When Hf3GaN (space group Cmcm) is calculated with DFT-PBEsol, the cell volume per atom is 16 Å³/atom. We ran PET-OMAD-S (machine-learned potential) on Ti2TaMoAl8 (space group Pm) and found that its cell volume per atom is 15 Å³/atom. When intermetallic BaMg$_{2}$AgZn (space group I4mm) is calculated with DFT-r2SCAN, the cell volume per atom is 26 Å³/atom. When Hf$_{10}$ZrTiSn$_{4}$Ge$_{2}$ (space group Imm2) is calculated with DFT-r2SCAN, the cell volume per atom is 21 Å³/atom. We ran DFT-r2SCAN on MgAlGaSnAs$_{4}$ (space group I-4) and found that its cell volume per atom is 25 Å³/atom. We ran MACE-MPA-0 (machine-learned potential) on the cesium rubidium iron hydride CsRbFeH$_{4}$ (space group I-4m2) and found that its cell volume per atom is 23 Å³/atom. We ran DFT-PBEsol on the palladium telluride Pd$_{2}$Te$_{3}$ (space group R-3c) and found that its cell volume per atom is 24 Å³/atom. We ran MACE-MPA-0 (machine-learned potential) on the gallium oxide GaO (space group Immm) and found that its cell volume per atom is 14 Å³/atom. We ran DFT-PBEsol on ZrTiC2 (space group R-3m) and found that its cell volume per atom is 11 Å³/atom. We ran HSE06+D3(BJ) on In4Se5S3 (space group Cm) and found that its cell volume per atom is 24 Å³/atom. We ran DFT-r2SCAN on intermetallic Cu$_{2}$RhTi$_{2}$Al (space group I4/mmm) and found that its cell volume per atom is 14 Å³/atom. When alpha-Mg$_{2}$GeO$_{4}$ is calculated with DFT-PBEsol, the cell volume per atom is 11 Å³/atom. Measurements on Mg2GeO4 (Fd-3m) find a volume of 10.01 Å³/atom (diffraction). We ran DFT-r2SCAN on CaNiRuGe2 (space group I-4m2) and found that its cell volume per atom is 17 Å³/atom. We ran PET-OMAD-S (machine-learned potential) on Mg$_{2}$La$_{8}$Ag$_{4}$ZnCu (space group P2/m) and found that its cell volume per atom is 27 Å³/atom. When intermetallic Ir$_{3}$RhAl$_{12}$ (space group Imm2) is calculated with SOGGA11, the cell volume per atom is 16 Å³/atom. When intermetallic SrPdIn$_{4}$ (space group P2$_{1}$/m) is calculated with DFT-PBEsol (remark: doubtful: it relaxed to a cell whose proportions differ from the given one's by over 8%), the cell volume per atom is 24 Å³/atom. We ran BEEF-vdW on B4AlP3As2 (space group Imm2) and found that its cell volume per atom is 14 Å³/atom. We ran MACE-MPA-0 (machine-learned potential) on the barium tin germanide Ba$_{2}$SnGe (space group Amm2) and found that its cell volume per atom is 37 Å³/atom. We ran SevenNet-l3i5 (machine-learned potential) on intermetallic WAgCu (space group I4mm) and found that its cell volume per atom is 15 Å³/atom. When BaSiN$_{2}$ (space group I-42d) is calculated with DFT-r2SCAN, the cell volume per atom is 14 Å³/atom. As measured, BaSiN2 (Cmce) has a volume of 15.09 Å³/atom (150 K, diffraction). When the lanthanum chromium arsenide LaCrAs$_{2}$ (space group R-3m) is calculated with r2SCAN+rVV10, the cell volume per atom is 22 Å³/atom. When Hf3S5Se (space group Cm) is calculated with r2SCAN+D3(BJ), the cell volume per atom is 23 Å³/atom. When LaRhGe (space group C2/m) is calculated with r2SCAN+SOC, the cell volume per atom is 22 Å³/atom. When intermetallic Ba$_{3}$Pd$_{2}$Ga$_{2}$ (space group Immm) is calculated with DFT-PBEsol, the cell volume per atom is 29 Å³/atom.